Computed values

[GGA-PBE] Ca2MgF6 (space group P-3m1): lattice constant a = 3.820 Å, lattice constant c = 9.102 Å, density = 3.154 g/cm³, mean distance to the nearest neighbour = 2.231 Å
[HSE06@PBE] Mg2BrCl3 (space group P-1): calculated band gap = 6.33 eV
[LDA (VWN)] Hf4ZrCN4 (space group R3m): density of states within about 0.2 eV of the Fermi level = 0.314 states/eV per atom
[r2SCAN meta-GGA] Ge6SeTe5 (space group Cm), +1% biaxial strain in the (001) plane: lattice constant a = 7.815 Å, lattice constant b = 4.192 Å, lattice constant c = 20.24 Å, density = 5.779 g/cm³, mean distance to the nearest neighbour = 2.751 Å, shortest distance from Ge to its first shell of neighbours = 2.583 Å
[PW91] cubic VN: bulk modulus = 320 GPa [measured: VN (Fm-3m): bulk modulus 267.7 GPa (film, from elastic constants measured by line-focus acoustic microscopy)]
[r2SCAN meta-GGA] Pt2Ni2SiGe3 (space group Pm), ε_biax = +1.5% in the (010) plane: longest distance from Si to its first shell of neighbours = 2.887 Å, strain normal to the (010) plane = -1.643 %
[GGA-PBE] NaInPI (space group R3m): hole mass (harmonic mean over directions) = 0.322 m_e
[r2SCAN meta-GGA] Ta5W2C7 (space group R-3m), uniaxial strain ∥ [1-100]: +2%, transverse dimensions constant: mean distance to the nearest neighbour = 2.208 Å, shortest distance from C to its first shell of neighbours = 2.157 Å, longest distance from C to its first shell of neighbours = 2.307 Å
[GGA-PBEsol] Pd2Ni2GeSi3 (space group Pm), +1.5% (010) biaxial strain, out-of-plane dimension fixed: density of states within about 0.2 eV of the Fermi level = 0.275 states/eV per atom, energy relative to the unstrained cell = 6.670 meV/atom, mean in-plane stress, positive in tension = 4.972 GPa
[r2SCAN+rVV10] ReTaAs3 (space group Cm), ε_biax = +2% in the (100) plane: density of states within about 0.2 eV of the Fermi level = 0.335 states/eV per atom
[r2SCAN meta-GGA] W2TiVO8 (space group Cm): density of states within about 0.4 eV of the Fermi level = 0.276 states/eV per atom
[DFT-LDA] CdZnTe2 (space group P3m1): mean electron effective mass = 0.07 electron masses